DFT results

formula & space group & case & method & remark & result & experiment \\
\hline
Zn6CdSe7 & R3m, rhombohedral & - & hybrid DFT (HSE06) & - & formation energy -0.85 eV/atom & - \\
ZrSn2Ge3Se12 & P1, triclinic & - & DFT (r2SCAN) & - & volume 30.0 Å³/atom & - \\
Ag7Cu & Fm-3m, cubic & - & GFN1-xTB (tight binding) & without LO-TO splitting & highest zone-center phonon frequency 177 cm-1 & - \\
Al2PtCo & P21, monoclinic & - & DFT (LDA) & - & density of states within about 0.4 eV of the Fermi level 0.701 states/eV per atom; largest spin moment on one atom 0.000 μB & - \\
PoCl2 & P4/mmm & started as P4/mmm & MS1 & - & volume 28.0 Å³/atom & PoCl2 (Pmmm): volume 23.77 Å³/atom (diffraction) \\
SnGa2Te & I-42d, tetragonal & - & hybrid DFT (HSE06) & - & calculated smallest direct gap 0.609 eV & - \\
In2AlCu3Rh6 & C2/m, monoclinic & - & PET-OMat-S (machine-learned potential) & - & formation energy -0.25 eV/atom & - \\
Cr5Ta3 & Cmmm, orthorhombic & uniaxial strain ε = +1.5% along [010] & DFT (PBEsol) & - & density of states within about 0.2 eV of the Fermi level 0.692 states/eV per atom; energy relative to the unstrained cell 1.879 meV/atom; uniaxial stress, positive in tension 3.150 GPa & - \\
Sn2Te & Cmcm, orthorhombic & - & PET-OMAD-S (machine-learned potential) & doubtful: it includes the strain energy of another functional's geometry & formation energy -0.02 eV/atom & - \\
Y2Pt6Al & C2/m & -0.75% biaxial strain in the (001) plane & DFT (r2SCAN) & - & longest distance from Y to its first shell of neighbours 3.729 Å; strain normal to the (001) plane 0.737 % & - \\
AlZnBa2 & Imm2, orthorhombic & - & DFT (LDA) & doubtful: it includes the strain energy of another functional's geometry & formation energy -0.15 eV/atom & - \\
Au6Al & R-3 & at 10 GPa & DFT (r2SCAN) & - & density of states within about 0.2 eV of the Fermi level 0.294 states/eV per atom & - \\
C9H8BrNS & P-1, triclinic & at p = 0.5 GPa & HSE06+BSE & doubtful: the cells may differ in a second way, such as a distortion that only some of them made, so their differences needn't come from the stated change & binding energy of the lowest direct exciton 2.007 eV; energy of the lowest bright exciton 2.347 eV & - \\
PbTlI3 & Cmcm, orthorhombic & - & PET-MAD-S 1.6 (machine-learned potential) & - & volume 42.2 Å³/atom & volume 40.81 Å³/atom (diffraction) \\
PbSrBa & P4/nmm, tetragonal & - & HISS & - & bulk modulus 23 GPa & - \\
trirutile VTa2O6 & - & biaxially strained by +2% in the (001) plane & r²SCANh & not the ground state & onset of strong absorption (10 per μm) 1.810 eV; reflectance at 589 nm 25.28 %; refractive index at 589 nm 2.766; extinction coefficient at 589 nm 0.790; refractive index at 193 nm 2.382; extinction coefficient at 193 nm 1.170 & - \\
In2B3N5 & I-4m2, tetragonal & at p = 4 GPa & LAK & - & mean electron effective mass 0.26 m_e & - \\
TiMnCl6 & R-3, rhombohedral & +3.38% shear, axes [11-20] and [0001] & DFT (LDA) & - & largest spin moment on one atom 4.219 μB; energy relative to the unstrained cell 2.415 meV/atom; shear stress 1.135 GPa & - \\
MgCu2HfTe4 & I-42m & - & PET-OMat-S+D3(BJ) (machine-learned potential) & - & bulk modulus 52 GPa & - \\
gray As & R-3m, rhombohedral & - & LDA+SOC & - & density of states within about 0.2 eV of the Fermi level 0.111 states/eV per atom & - \\
rhombohedral double perovskite MnLa2NiO6 & - & - & DFT (r2SCAN) & - & shear modulus (Hill average) 75.87 GPa; Young's modulus (Hill average) 199.9 GPa; elastic constant C11 278.6 GPa; elastic constant C12 147.6 GPa; elastic constant C13 121.2 GPa; elastic constant C33 304.9 GPa & - \\
Zn5HgSTe3Se2 & Pm, monoclinic & - & PET-OMat-S (machine-learned potential) & - & lowest optical phonon at the zone centre (negative if imaginary) 22.41 cm⁻¹ & - \\
CdPbF4 & P4/mmm, tetragonal & at p = 20 GPa & M06-HF & - & calculated smallest direct gap 12.06 eV & - \\
PtMoSi & Cmmm, orthorhombic & - & SevenNet-l3i5 (machine-learned potential) & doubtful: it relaxed to a cell whose proportions differ from the given one's by over 8% & lowest optical phonon at the zone centre (negative if imaginary) 41.07 cm⁻¹ & - \\
Ti2ZrNbO8 & P422, tetragonal & - & DFT (PBEsol) & - & volume 10.2 Å³/atom & - \\
Ti2PtTe6 & C2/m & at 6 GPa & r²SCAN+D3(BJ) & - & volume 24.5 Å³/atom & - \\
RuPd3Ir2Si3 & Cm & - & optB88-vdW & - & density of states within about 0.4 eV of the Fermi level 0.664 states/eV per atom & - \\
inverse Heusler Ti2FeGa & F-43m & +1.2% uniaxial strain along [111] & TM & - & density of states within about 0.2 eV of the Fermi level 1.676 states/eV per atom; mean Fermi velocity 1.471 10⁵ m/s; energy relative to the unstrained cell 1.068 meV/atom; uniaxial stress, positive in tension 2.307 GPa & - \\
TiCr2NbO8 & C222 & at 3 GPa & vdW-DF-cx & - & density of states within about 0.4 eV of the Fermi level 0.284 states/eV per atom; spin polarisation near the Fermi level 98.48 %; largest spin moment on one atom 2.329 μB & - \\
beta-ZrSi & Cmcm, orthorhombic & uniaxial strain ε = -3% along [001] & HISS & - & density of states within about 0.2 eV of the Fermi level 0.212 states/eV per atom; mean Fermi velocity 6.044 10⁵ m/s; energy relative to the unstrained cell 10.15 meV/atom; uniaxial stress, positive in tension -6.666 GPa & - \\
ordered BaMg2Zn0.5Cd0.5Cu & P4mm, tetragonal & - & DFT (r2SCAN) & - & volume 25.7 Å³/atom & - \\
ZrSc2Ca3O9 & P-3m1, trigonal & - & DFT (r2SCAN) & - & formation energy -3.10 eV/atom & - \\